{"compound": "CrCa2SbO6", "space_group": "P2_1/c", "method": "HSE06 hybrid DFT", "maximum site-projected spin moment [Bohr magnetons]": 2.606, "measured": "ordered moment = 2.564 μB (for Cr, 2 K, neutron powder diffraction)"}
{"compound": "(100)-oriented Ru2ScKO6 surface", "space_group": "Imm2", "system": "slab thickness = 5.6 Å", "method": "r2SCAN meta-GGA", "maximum site-projected spin moment [Bohr magnetons]": 1.105}